Calculated properties

With vdW-DF-cx, we obtain for Zr2MoAu [P4/mmm] a volume of 18.7 Å3/atom. With PBEsol, we obtain for AuAgIn4 [P4/mmm, No. 123] a volume of 23.4 Å3/atom. With WC, we obtain for Al2GaB6 [R-3m, No. 166] a volume of 8.8 Å3/atom. With r²SCAN, we obtain for half-Heusler NbIrGe a volume of 17.9 Å3/atom. In experiments on NbIrGe (Pnma), the volume is 15.52 Å³/atom (diffraction). With r²SCAN, we obtain for InAlN2 [P3m1, No. 156] (under uniaxial strain of -0.8% in the [1-100] direction) a volume of 12.9 Å3/atom. With LDA, we obtain for Cd2SnSe4 [I-42m, No. 121] a volume of 27.2 Å3/atom. Calculations on InGaAl2N4 [Amm2] with MACE-MPA-0 (machine-learned potential) yield a volume of 12.1 Å3/atom. With mBEEF, we obtain for W2P3 [P-6m2, No. 187] a volume of 15.3 Å3/atom. Calculations on Mo2SSe3 [C2/m] with HSE06+D3(BJ) yield a volume of 18.3 Å3/atom. With r²SCAN+D3(BJ)-ATM, we obtain for AgIn5S4Se4 [P-42m, No. 111] a volume of 27.0 Å3/atom. Calculations on Sr2SI2 [P-3m1, No. 164] with r²SCAN+D3(BJ) yield a volume of 37.1 Å3/atom. Calculations on Co4Pd5 [I4/mmm, No. 139] with EAM (force field) yield a volume of 13.3 Å3/atom. With HSE06, we obtain for Mn2RhIn [F-43m, No. 216] (remark: not the ground state) a volume of 16.3 Å3/atom. With HSE06, we obtain for LiAgB2S4 [I-4] a volume of 15.4 Å3/atom. Calculations on rhombohedral alite (Ca3SiO5) (under uniaxial strain of -0.5% in the [0001] direction) with r²SCAN yield a volume of 13.6 Å3/atom. Experimentally, unstrained Ca3SiO5 (R3m) has a volume of 13.10 Å³/atom (diffraction). Calculations on zinc blende CdTe [F-43m, No. 216] (at 2 GPa) with LDA yield a volume of 31.3 Å3/atom. As measured, CdTe (F-43m) at ambient pressure has a volume of 34.01 Å³/atom (diffraction). Calculations on Hg2InAlI4 [P1, No. 1] (+1.5% (001) biaxial strain) with PBEsol yield a volume of 37.5 Å3/atom. With PBEsol, we obtain for ceria (CeO2) (-0.8% (001) biaxial strain) a volume of 13.0 Å3/atom. As measured, unstrained CeO2 (Fm-3m) has a volume of 13.20 Å³/atom (diffraction). Calculations on MnFe2Pt [R-3m, No. 166] with HISS (remark: not the ground state) yield a volume of 14.7 Å3/atom. Calculations on Al3B2P4Sb [R3m, No. 160] with r²SCAN yield a volume of 18.3 Å3/atom. With LAK, we obtain for NbGe [P213] a volume of 17.5 Å3/atom. Calculations on ScPt2Zn [I4/mmm, No. 139] (under uniaxial strain of -1.5% in the [100] direction) with HISS yield a volume of 15.5 Å3/atom. Calculations on Sr2AuSb [Fm-3m, No. 225] with PBEsol yield a volume of 29.3 Å3/atom. With PET-MAD-S 1.6 (machine-learned potential), we obtain for Ti5In [P4/mmm, No. 123] a volume of 17.9 Å3/atom.